DFT results

Within BEEF-vdW, a film with its surfaces parallel to the (010) planes of CaAuZn₂ intermetallic (slab thickness of about 10 Å, indexed in the ordered cell, Ca atoms nearest the surface replaced with Sr) is found to have a density of electronic states g(E) within roughly 0.2 eV on either side of the Fermi level of 0.619 states/eV per atom. monoclinic cesium barium cadmium telluride (Cs₂BaCd₂Te₄) (C2/m) was studied in PBEsol+D3(BJ), where its effective mass of electrons equals 0.20 mₑ. The (001) surface plane of monoclinic Lu₅Ir₂ intermetallic (C2/c) (10.4 Å thick) was studied in HSE06, where its density of electronic states g(E) within roughly 0.2 eV on either side of the Fermi level equals 0.683 states/eV per atom. Within LDA, a Sn-for-Sb substitution (site 3 of 3) in monoclinic AlGa₂AsSb₂ (P2) (1/8 substitution) (remark: doubtful) is found to have a total spin magnetic moment of the cell of 0.215 μB and a largest local magnetic moment (spin contribution) of 0.043 μB. tetragonal Nb₂Ti₂CN₃ (P4/mmm) was studied in PBEsol, where its stiffness matrix element C33 equals 708.1 GPa, its stiffness matrix element C44 equals 143.4 GPa, its VRH Poisson's ratio equals 0.247, its longitudinal wave speed cL in a polycrystal equals 9.027 km s⁻¹, its polycrystalline transverse sound velocity equals 5.230 km s⁻¹ and its ΘD (elastic) equals 799.8 K. Hf substituting for Y in YP5 (P21/m) (1 in 6) was studied in r2SCAN, where its unit cell dimension a equals 4.924 Å, its lattice constant b equals 9.355 Å, its cell parameter along the c axis equals 5.309 Å, its ⟨d⟩ from the doped site to its 8 NNs equals 2.836 Å and its ΔV_atom/V_atom equals -2.612 %. Neutral As on the Si site in tetragonal Ti₂SiAs₃ (P-4m2) (supercell size: 48 atoms, reference: pure elements) was studied in PBEsol, where its formation energy equals 0.46 eV. A neutral Sr vacancy in SrAl3Si (I4mm) (45-atom cell) was studied in r2SCAN, where its density of electronic states g(E) within roughly 0.4 eV on either side of the Fermi level equals 0.314 states/eV per atom. Within r2SCAN, monoclinic lead cadmium sulfide (Pb₅CdS₆) (C2/m) is found to have a min. internuclear distance of 2.754 Å. The (110) surface of Ca5RhPd4 (P4/mmm) (5.0 Å film) was studied in r2SCAN, where its work function equals 2.73 eV. AuCu3-type In₃Tm was studied in PBEsol+U, where its density of electronic states g(E) within roughly 0.2 eV on either side of the Fermi level equals 0.374 states/eV per atom, its average Fermi velocity equals 9.422 10⁵ m/s, its DOS spin polarization near EF equals 0.44 % and its largest local magnetic moment (spin contribution) equals 1.053 μB. Within r2SCAN, Ni substituting for Pt (8-fold site) in YPt3As (I4mm) (1 in 15) is found to have a substitution energy E_sub of 0.32 eV. A two-dimensional (2D) nanosheet of CdI2-type vanadium(II) bromide (P-3m1) (2 ML) was studied in LAK (remark: not the ground state), where its electron affinity (EA) equals 2.82 eV. Within r2SCAN+rVV10, a two-dimensional (2D) nanosheet of trigonal GeS (germanium monosulfide) (P3m1) (2 ML) (remark: doubtful) is found to have an electron affinity (EA) of 4.65 eV. In experiments on GeS (Pnma), the electron affinity is 4.11 eV (photoemission ionisation energy minus band gap). Within HSEsol, the (100) surface plane of orthorhombic hafnium zirconium nitride (HfZr₂N) (Cmc2₁) (8.0 Å thick) is found to have a density of electronic states g(E) within roughly 0.2 eV on either side of the Fermi level of 0.529 states/eV per atom. Within r2SCAN+SOC, Re substituting for Al (site 1 of 2) in D022 TaAl3 (I4/mmm) (1 in 27) is found to have a density of electronic states g(E) within roughly 0.4 eV on either side of the Fermi level of 0.290 states/eV per atom. orthorhombic CuPd₅Au₆In₄ intermetallic (Fmmm) was studied in r2SCAN, where its ΔHf equals -0.34 eV/atom. The (001) surface of AgAsS (Pnma) (5.9 Å film) was studied in PBEsol, where its surface energy σ equals 0.73 J m-2. Within HSE06, orthorhombic barium silver oxide (BaAgO₂) (Cmmm) is found to have a cell volume per atom of 16.7 A^3/atom. A Bi-for-Ta substitution in tetragonal strontium tantalum oxide (Sr₃Ta₂O₇) (I4/mmm) (1/4 substitution) was studied in r2SCAN, where its substitution energy E_sub equals 4.53 eV. Within PBEsol, monoclinic AlMg₂NaSeS₃ (Cm) is found to have an effective mass of electrons of 0.25 mₑ. Within LDA, the (001) tetragonal AgCs₂F₄ surface (14.4 Å thick) is found to have a calculated band-gap energy of 0.00 eV. When bulk AgCs2F4 (phase not stated) is measured, the optical gap is 2.2 eV (optical absorption). Within HISS, a Pb-for-As substitution in monoclinic AsP (P2₁/m) (1/16 substitution) is found to have a density of electronic states g(E) within roughly 0.4 eV on either side of the Fermi level of 0.079 states/eV per atom. Neutral Cu on the Sb site in cubic CuSbF₆ (copper(I) hexafluoroantimonate) (Fm-3m) (periodic cell with 32 atoms) was studied in LDA, where its density of electronic states g(E) within roughly 0.4 eV on either side of the Fermi level equals 0.455 states/eV per atom, its DOS spin polarization near EF equals -14.75 %, its total spin magnetic moment of the cell equals 0.582 μB and its largest local magnetic moment (spin contribution) equals 0.302 μB. tetragonal ordered ZnSn₀.₅Si₀.₅As₂ (I-42m) was studied in PBEsol, where its bulk modulus K equals 68 GPa. Within SCAN+rVV10, GdY3Sc4O12 (Pm) is found to have a net spin moment of 0.35 μ_B/atom. LiFeC2O6 (R-3) was studied in HSE06 (remark: not the ground state), where its calculated width of the largest electronic gap close to EF equals 3.368 eV, its calculated ε(lowest unoccupied) − ε(highest occupied) equals 3.368 eV and its largest local magnetic moment (spin contribution) equals 4.231 μB. The (110) surface plane of tetragonal nickel tantalum oxide (NiTaO₄) (I4₁md) (4.6 Å thick) was studied in r2SCAN+rVV10, where its largest local magnetic moment (spin contribution) equals 0.918 μB. Within HSE06, the (110) tetragonal ordered Cd₀.₅Zn₀.₅S surface (I-42d) (6.0 Å thick) is found to have an ionization potential of 6.59 eV. Within HSE06+D3(BJ), a Bi-for-Se substitution (next to 3 Pt) in trigonal PtSn₄S₈Se₂ (P3m1) (1/6 substitution) is found to have a calculated ε(lowest unoccupied) − ε(highest occupied) of 0.000 eV. the (10-10) hexagonal Zn₃S₂Te surface (P6₃mc) (3.4 Å thick) was studied in optPBE-vdW, where its electron affinity (EA) equals 3.89 eV. Within PBEsol, monoclinic VIr intermetallic (C2/m) is found to have a cell volume per atom of 13.5 A^3/atom. As measured, VIr (P4/mmm) has a volume of 14.00 Å³/atom (diffraction).